When PbAg$_{2}$Br$_{4}$ (I4/mmm) is calculated with r²SCAN, the V/N is 29.2 Å³/atom.
We ran HSE on KLaO2 (P4/nmm) and found that its V/N is 22.5 Å³/atom. In the lab, KLaO2 (R-3m) shows a volume of 18.49 Å³/atom (diffraction).
When MgCuCsTe$_{2}$ (I$\bar{4}$m2) is calculated with r2SCAN+rVV10, the V/N is 30.9 Å³/atom.
When SrPb3Ti4O12 (I4mm) is calculated with HSE, the V/N is 13.5 Å³/atom.
We ran r2SCAN+rVV10 on In$_{2}$MgTe$_{3}$ (I4/mmm) and found that its V/N is 28.7 Å³/atom.
We ran r²SCAN on La$_{2}$NF (R$\bar{3}$m) and found that its V/N is 18.4 Å³/atom.
We ran r²SCAN on NiCoMnZr (F$\bar{4}$3m) and found that its V/N is 14.5 Å³/atom.
When AlMnTcLu (F$\bar{4}$3m) is calculated with GGA-PBE, the V/N is 16.6 Å³/atom.
We ran r²SCAN on InCd$_{2}$Y (P4/mmm) and found that its V/N is 23.8 Å³/atom.
We ran GGA-PBEsol on CuSr$_{2}$K (P$\bar{3}$m1) and found that its V/N is 44.3 Å³/atom.
When RhSmSi$_{3}$ (I4mm) is calculated with r²SCAN, the V/N is 17.2 Å³/atom.
We ran r²SCAN on Ca2LaHF6 (I4/mmm) and found that its V/N is 12.9 Å³/atom.
When LaSbTe (Pnma) is calculated with r2SCAN+D4, the V/N is 31.4 Å³/atom.
We ran r²SCAN on HfSrP$_{2}$ (R$\bar{3}$m) and found that its V/N is 22.7 Å³/atom.
We ran r2SCAN+rVV10 on FeAgSe$_{2}$ (P$\bar{4}$m2) and found that its V/N is 23.6 Å³/atom.
When Zn$_{2}$CsSb$_{2}$ (I4/mmm) is calculated with r2SCAN+rVV10, the V/N is 29.6 Å³/atom.
We ran r²SCAN on GaZn$_{3}$NaO$_{5}$ (P1) and found that its V/N is 12.2 Å³/atom.
We ran r²SCAN on VRuAs (Pnma) and found that its V/N is 14.6 Å³/atom.
When InAlSe2 (R3m) is calculated with r2SCAN+rVV10, the V/N is 27.0 Å³/atom.
When AgBiHgS3 (Cc) is calculated with r2SCAN+rVV10, the V/N is 23.0 Å³/atom.
When ZnGeN2 (P-4m2) is calculated with HSE, the V/N is 11.3 Å³/atom. Experimentally, ZnGeN2 (Pna21) has a volume of 11.40 Å³/atom (diffraction).
We ran r²SCAN on In$_{2}$CdP$_{3}$H$_{3}$Se (Cmc2$_{1}$) and found that its V/N is 21.8 Å³/atom.
When Ca$_{2}$BN$_{2}$I (R$\bar{3}$m) is calculated with r²SCAN, the V/N is 20.1 Å³/atom.
We ran r²SCAN on PtTcHfSc (F$\bar{4}$3m) and found that its V/N is 17.2 Å³/atom.